Calculated properties

DFT-PBEsol gives O-site N (N_{O}) (next to 2 Ta) in monoclinic NbO₅Ta (Pm, no. 6) (on 1 of 20 sublattice sites) (remark: doubtful) a calculated largest gap near EF of 0.803 eV.
HSE06@PBE gives orthorhombic HfO₈Si₂Sn (Cmm2, no. 35) a calculated largest gap near EF of 4.288 eV and a calculated ε(lowest unoccupied) − ε(highest occupied) of 4.288 eV.
PBE+D3(BJ) gives SnPtS3Se (Pm) a calculated largest gap near EF of 0.512 eV and a calculated ε(lowest unoccupied) − ε(highest occupied) of 0.512 eV.
DFT-PBE predicts that rhombohedral ClHK₂ (R3̄m, no. 166) has a calculated largest gap near EF of 3.682 eV and a calculated ε(lowest unoccupied) − ε(highest occupied) of 3.682 eV.
AM05 gives a neutral vacant As site (Va_{As}) in monoclinic AsCd₂P₃Sn₂ (C2, no. 5) (cell size N_atoms = 32) (remark: doubtful) a calculated largest gap near EF of 0.248 eV.
DFT (LDA) predicts that a neutral vacant S site (Va_{S}) in monoclinic Mg₄SSe₃ (Pm, no. 6) (cell size N_atoms = 32) has a calculated largest gap near EF of 1.967 eV and a calculated ε(lowest unoccupied) − ε(highest occupied) of 1.967 eV.
DFT-HSE06 predicts that Al2SeS (P-6m2) has a calculated largest gap near EF of 1.922 eV and a calculated ε(lowest unoccupied) − ε(highest occupied) of 1.922 eV.
DFT-HSE06 predicts that zinc-blende AlP has a calculated largest gap near EF of 2.303 eV and a calculated ε(lowest unoccupied) − ε(highest occupied) of 2.303 eV. When it is measured, the band gap is 2.43 eV (zincblende, 300 K, indirect).
DFT (LDA) gives S-site Te (Te_{S}) (site 2 of 4) in trigonal Ga₃InS₄ (P3m1, no. 156) (on 1 of 16 sublattice sites) a calculated largest gap near EF of 0.979 eV and a calculated ε(lowest unoccupied) − ε(highest occupied) of 0.979 eV.
r²SCAN+rVV10 gives a neutral vacant B site (Va_{B}) in rhombohedral B₂O₆ScY (R3̄, no. 148) (cell size N_atoms = 40) a calculated largest gap near EF of 3.697 eV and a calculated ε(lowest unoccupied) − ε(highest occupied) of 0.000 eV.
PBE0@PBE predicts that a neutral vacant S site (Va_{S}) in rhombohedral CdMgSSe (R3m, no. 160) (cell size N_atoms = 28) has a calculated largest gap near EF of 2.880 eV and a calculated ε(lowest unoccupied) − ε(highest occupied) of 2.880 eV.
PBE+D3(BJ) gives Se-site Br (Br_{Se}) (site 2 of 2) in trigonal Ga₂SSe (P3m1, no. 156) (on 1 of 8 sublattice sites) (remark: doubtful: the moment doesn't fit the electron count, so bands are partly filled on this k-mesh) a calculated largest gap near EF of 0.544 eV and a calculated ε(lowest unoccupied) − ε(highest occupied) of 0.000 eV.
rVV10 gives trigonal Bi₂GeSb₂Te₇ (P3m1, no. 156) a calculated largest gap near EF of 0.263 eV and a calculated ε(lowest unoccupied) − ε(highest occupied) of 0.263 eV.
mBJ gives In substituting for Ge (next to 1 Ge and 3 Si) in Ge2Si3 (C2/m) (1 in 12) a calculated largest gap near EF of 0.919 eV and a calculated ε(lowest unoccupied) − ε(highest occupied) of 0.000 eV.
DFT-PBE predicts that Sc7InN8 (P2/m) has a calculated largest gap near EF of 0.422 eV and a calculated ε(lowest unoccupied) − ε(highest occupied) of 0.422 eV.
vdW-DF-cx predicts that a neutral W antisite on the Se site (W_{Se}) (next to 3 Mo) in hexagonal MoSe₄W (P6̄m2, no. 187) (cell size N_atoms = 24) has a calculated largest gap near EF of 0.699 eV and a calculated ε(lowest unoccupied) − ε(highest occupied) of 0.000 eV. Experimentally, Mo0.5W0.5Se2 (monolayer, P63/mmc) has an optical gap of 1.65 eV (monolayer, 12 K, photoluminescence).